- La₂AsBi in P4/mmm: LDA (VWN)+SOC density of states within about 0.2 eV of the Fermi level 0.128 states/eV per atom
- AlCo₂Ti in P4/mmm, with the lattice vectors of TiRu₂Al: PBEsol density of states within about 0.2 eV of the Fermi level 0.507 states/eV per atom, mean Fermi velocity 3.310 10⁵ m/s, spin polarisation near the Fermi level 56.31 %, largest spin moment on one atom 0.695 μB [expt.: unstrained AlCo2Ti (Fm-3m): ordered moment 0.35 μB (for Co)]
- Pb₄TiZr₄Sc in P4/m: LDA density of states within about 0.2 eV of the Fermi level 1.044 states/eV per atom
- In₅Ni₂Zr in I4/mmm, +0.5% isotropic strain within the (001) plane: LAK density of states within about 0.2 eV of the Fermi level 0.363 states/eV per atom
- CO₂ in Fm3̄m: r²SCAN+rVV10 density of states within about 0.2 eV of the Fermi level 0.629 states/eV per atom, mean Fermi velocity 4.123 10⁵ m/s, energy relative to the Pa-3 structure 3697 meV/atom
- AlNiGe in F4̄3m: rSCAN density of states within about 0.2 eV of the Fermi level 0.330 states/eV per atom, mean Fermi velocity 9.152 10⁵ m/s
- GeSe in F-43m, at 2 GPa: r²SCAN+rVV10 density of states within about 0.2 eV of the Fermi level 0.237 states/eV per atom, mean Fermi velocity 4.433 10⁵ m/s, enthalpy relative to the rocksalt structure 439.6 meV/atom
- Rh₂Cr in Cm: PBEsol density of states within about 0.2 eV of the Fermi level 1.068 states/eV per atom
- V₆GePb in Pm3̄, P = 6 GPa: r2SCAN density of states within about 0.2 eV of the Fermi level 1.433 states/eV per atom
- RhSr₂CdO₅ in Immm: r2SCAN density of states within about 0.2 eV of the Fermi level 0.284 states/eV per atom
- AlMoV₂ in P4₂/mmc, uniaxial [110] strain of -1.5%: WC density of states within about 0.2 eV of the Fermi level 1.392 states/eV per atom
- Pd₄Mo in I4/m: vdW-DF3-opt2 density of states within about 0.2 eV of the Fermi level 0.835 states/eV per atom